Crystal & Symmetry & Method & Result & experiment \\
\hline
strontium ruthenium oxide (Sr6Ru3O14) & P3, No. 143 & r²SCAN+rVV10 & magnetic moment per atom 0.00 μB per atom & - \\
K2NaLiMo6Se8 & P-1, No. 2 & DFT (r2SCAN) & volume 22.4 Å³ per atom & - \\
L12 FePd3 & - & DFT (r2SCAN) & volume 14.4 Å³ per atom & - \\
Sc2ZrCo & Pnma & DFT (r2SCAN) & ρ 4.95 g/cc; E_hull (compound itself excluded from the hull) 52 meV per atom; E_coh per atom 4.73 eV atom⁻¹; Fermi-level density of states 1.01 per eV per atom & - \\
BeGaAlO4 & Pnma & DFT (r2SCAN) & shear modulus G 134 GPa; elastic modulus 335 GPa & - \\
LaHf6N9 & P-31m & DFT-PBEsol & ρ 9.68 g/cc; E_hull (compound itself excluded from the hull) 51 meV per atom & - \\
weberite-type Y3TaO7 & C2221, No. 20 & DFT (r2SCAN) & shear modulus G 87 GPa; elastic modulus 218 GPa & - \\
SrCa(O2)2 & C2 & hybrid DFT (HSE06) & calculated direct band gap 5.26 eV & - \\
tin iridium oxide (Sn2IrO6) & Cmmm, No. 65 & DFT (r2SCAN) & ρ 8.35 g/cc; E_hull (compound itself excluded from the hull) 49 meV per atom; E_coh per atom 4.92 eV atom⁻¹; Fermi-level density of states 0.13 per eV per atom & - \\
SiC & Aem2, No. 39 & DFT (r2SCAN) & electron effective mass m* 0.38 mₑ & SiC (α, wurtzite, P63mc): electron mass = 0.6 m_e \\
manganese vanadium sulfide (Mn4VS5) & I4/m, No. 87 & r²SCAN+rVV10 & maximum on-site magnetic moment 4.25 Bohr magnetons; magnetization 0.00 T; lowest energy among non-FM spin configurations, referenced to FM -122 meV per magnetic atom & - \\
barium gold carbide (BaAuC4) & P6/mmm, No. 191 & r²SCAN+rVV10 & volume 16.4 Å³ per atom & - \\
α-AlF3 & R-3c & DFT (r2SCAN) & magnetic moment per atom 0.00 μB per atom & - \\
Bi2ZnB2O7 & P-421m & HSE06+D3 & volume 11.2 Å³ per atom & Bi2ZnB2O7 (Pba2): volume = 12.13 Å³/atom (293 K, diffraction) \\
lanthanum gallium vanadium oxide (La3Ga3V2O12) & Ia-3d, No. 230 & DFT (r2SCAN) & volume 12.8 Å³ per atom & - \\
lanthanum yttrium oxide (LaYO3) & R-3, No. 148 & DFT (r2SCAN) & magnetic moment per atom 0.00 μB per atom & - \\